L12 Ni3Pd (Pm-3m) by DFT-PBE => net magnetization 0.58 μ_B/atom; vs observed: Ni0.75Pd0.25 (alloy, Fm-3m): saturation moment per atom 0.59 μB
MnCoAl2 (P4/mmm), (1 1 0) surface, film thickness 7.9 Å by DFT-r2SCAN => net magnetization 0.94 μ_B/atom
CoPd, (001) surface slab, parent-cubic {311} orientation, thickness of about 9 Å, with replacement of the outermost palladium by rhodium by DFT-PBE => net magnetization 1.29 μ_B/atom
MoFe2B4 (Immm), (0 0 1) surface, film thickness 6.3 Å by DFT-PBEsol => net magnetization 0.45 μ_B/atom
HfVO4 (I41md), (1 1 0) surface, film thickness 9.5 Å by DFT-PBE => net magnetization 0.17 μ_B/atom
CoCrS2Br2 (Pmm2), isolated sheet, layer count 1 by rev-vdW-DF2 => net magnetization 0.50 μ_B/atom
Heusler MnNi2Sb (Fm-3m), (1 1 0) surface, film thickness 8.4 Å by DFT-PBEsol => net magnetization 1.01 μ_B/atom
ordered MgFeClI2.5Br0.5, isolated sheet by LAK => net magnetization 0.67 μ_B/atom
1T-CrTe2 by DFT-PBEsol => net magnetization 0.82 μ_B/atom; vs observed: saturation moment per atom 0.7 μB (magnetisation)
GdN (Fm-3m), (0 0 1) surface, film thickness 9.8 Å by DFT-PBEsol => net magnetization 3.50 μ_B/atom
CoRu, (001) film, about 12 Å thick by DFT-r2SCAN => net magnetization 0.84 μ_B/atom
MnZnSe2 (P-3m1), (10-10) surface, 13.0 Å film by DFT (LDA) => net magnetization 1.21 μ_B/atom